Simulation summary

| crystal | symmetry | system | functional | result | lab value |
|---|---|---|---|---|---|
| CuAu-ordered Ga0.5In0.5Sb | - | - | PBE | density 5.349 g/cm³; mean distance to the nearest neighbour 2.754 Å; lattice constant a 4.544 Å; lattice constant c 6.436 Å; mean distance from In to its 4 nearest neighbours 2.848 Å | - |
| orthorhombic Li4BaNaSi2 | Pmm2 | 1 + 1 superlattice | PBE | energy of formation -0.17 eV/atom | - |
| MoTe2 (molybdenum ditelluride) | - | 2D slab, two layers, turned 180°, Te over a hollow | HSEsol | electron affinity 3.77 eV | - |
| trigonal CuInO2 (copper indium oxide) | P3m1 | - | MACE-MPA-0 (machine-learned potential) | volume 14.5 Å³/atom | CuInO2 (R-3m): volume 13.60 Å³/atom (diffraction) |